First-principles data

Ti₃Pd₅ (#123) by HSE12s+SOC -> average volume per atom 15.2 Å^3/atom
Hf₂Co₂Au (#127) by PET-OMat-S (machine-learned potential) -> average volume per atom 15.9 Å^3/atom
TiGa₃ (#221) by DFT-HSE06 -> average volume per atom 15.6 Å^3/atom; vs observed: TiGa3 (I4/mmm): volume = 15.75 Å³/atom (diffraction)
zinc-blende manganese telluride, +1.5% biaxial strain in the (111) plane, other dimensions held by PBEsol+DMFT -> maximum dynamically screened moment of a d shell in the paramagnetic state 4.295 μB, largest instantaneous d-shell moment m_inst 4.349 μB
TaTi3Al8 (Cm) by DFT-PBEsol -> average volume per atom 15.7 Å^3/atom
Ti₂Mn₂Co₂AlGe (#115), on the lattice of Ti2Mn2Ir2AlGe by PBEsol+DMFT -> maximum dynamically screened moment of a d shell in the paramagnetic state 0.933 μB, largest instantaneous d-shell moment m_inst 2.050 μB, ratio of the quasiparticle effective mass to the band mass 1.687
C₁₆H₁₂N₈S₂ (#2) by SOGGA (remark: doubtful) -> conduction-band effective mass 5.80 m₀
ZrVSe4 (P2/m) by OFR2 (remark: doubtful: it includes the strain energy of another functional's geometry) -> formation energy from the elements -1.07 eV atom⁻¹
SiO2 (I41/amd) by DFT-HSE06 -> theoretical E_g^dir 9.257 eV, energy difference ΔE with respect to the Pa3̄ phase -343.2 meV atom⁻¹; vs observed: SiO2 (P42/mnm): optical gap = 8.75 eV (single crystal, 290 K, optical absorption threshold)
Ga₂InAs₂Sb (#156) by WC -> formation energy from the elements -0.16 eV atom⁻¹
Sn₃Cd₃SSe₅ (#156), on the lattice of Pb3Cd3SSe5 by DFT-r2SCAN -> directionally averaged hole effective mass (harmonic mean) 0.979 m₀
Ga₃Al₂N₂P₃ (#8) by DFT-HSE06 (remark: doubtful: it includes the strain energy of another functional's geometry) -> formation energy from the elements -0.55 eV atom⁻¹